Calculated properties

With PBE+U, we obtain for BaSb2Cr2O8 (space group R-3) a volume of 14.7 Å³/atom.
Calculations on LaLuO2S (space group No. 156) with PBE (remark: doubtful) yield a lattice constant c of 8.058 Å and a shortest distance from O to its first shell of neighbours of 1.968 Å.
With PBE, we obtain for AgCl (space group No. 216) (remark: doubtful) a static permittivity of 7.5. In the lab, AgCl (Fm-3m) shows a static permittivity of 11.2 (298 K).
With r²SCAN, we obtain for AuIn2Sn2 (space group No. 15) (uniaxial strain ε = +3.6% along [001]) a volume of 25.3 Å³/atom.
With PBEsol, we obtain for InGa5P6 (space group No. 8) an energy of formation of -0.35 eV/atom.
Calculations on grattarolaite (Fe3PO7) (under biaxial strain of +2.4% in the (0001) plane) with PBE (remark: not the ground state) yield a largest spin moment on one atom of 3.993 μB and a mean in-plane stress, positive in tension of 3.956 GPa. In experiments on Fe3PO7 (R3m), the ordered moment is 4.14 μB (for Fe, at 4.5 K, by neutron diffraction, on a powder).
Calculations on Hf2ZrSi3N8 (space group No. 1) (under biaxial strain of +2% in the (010) plane) with PBEsol yield a lattice constant a of 5.837 Å, a lattice constant b of 5.689 Å, a lattice constant c of 5.866 Å, a density of 6.467 g/cm³, a mean distance to the nearest neighbour of 1.808 Å and a shortest distance from Zr to its first shell of neighbours of 1.968 Å.
Calculations on ordered AlP0.75As0.25 (space group No. 38) (under biaxial strain of -2.4% in the (001) plane) with LDA yield an energy relative to the unstrained cell of 9.908 meV/atom and a mean in-plane stress, positive in tension of -3.226 GPa.